{"compound": "Rh₆MoNb", "space_group": "P-6m2, #187", "method": "WC", "density of states within about 0.2 eV of the Fermi energy [states/eV per atom]": 0.724}
{"compound": "CdMg₂Cu₃Sb₄", "space_group": "P-42m, #111", "system": "8 GPa", "method": "DFT (PBEsol)", "density of states within about 0.2 eV of the Fermi energy [states/eV per atom]": 0.332}
{"compound": "SnNbSr₂O₆", "space_group": "P4/mmm, #123", "method": "DFT-LDA", "density of states within about 0.2 eV of the Fermi energy [states/eV per atom]": 0.314}
{"compound": "bcc Ni", "method": "r2SCAN meta-GGA", "density of states within about 0.2 eV of the Fermi energy [states/eV per atom]": 1.186, "Fermi velocity averaged over the Fermi surface [10⁵ m/s]": 3.673, "DOS spin polarization near E_F [%]": -73.91, "maximum local spin moment [Bohr magnetons]": 0.661, "experimental value": "Ni (Fm-3m): ordered moment 0.62 μB (for Ni, neutron scattering)"}
{"compound": "CrZrN₂", "space_group": "P-3m1, #164", "method": "DFT (PBE)", "remark": "not the ground state", "density of states within about 0.2 eV of the Fermi energy [states/eV per atom]": 0.317, "Fermi velocity averaged over the Fermi surface [10⁵ m/s]": 3.790, "DOS spin polarization near E_F [%]": 37.67, "maximum local spin moment [Bohr magnetons]": 2.387}
{"compound": "Fe₂Y₂O₃S₃", "space_group": "P-4m2, #115", "method": "DFT (PBE)", "density of states within about 0.2 eV of the Fermi energy [states/eV per atom]": 0.650, "DOS spin polarization near E_F [%]": -60.79, "maximum local spin moment [Bohr magnetons]": 1.722}
{"compound": "ReVHf", "space_group": "Imma, #74", "system": "-1% [100] uniaxial strain", "method": "DFT (PBEsol)", "density of states within about 0.2 eV of the Fermi energy [states/eV per atom]": 0.505, "E(ε) − E(0) [meV/atom]": 1.121, "uniaxial stress (tension positive) [GPa]": -2.096}
{"compound": "MoC", "space_group": "P6₃/mmc, #194", "method": "revTPSS", "density of states within about 0.2 eV of the Fermi energy [states/eV per atom]": 0.348}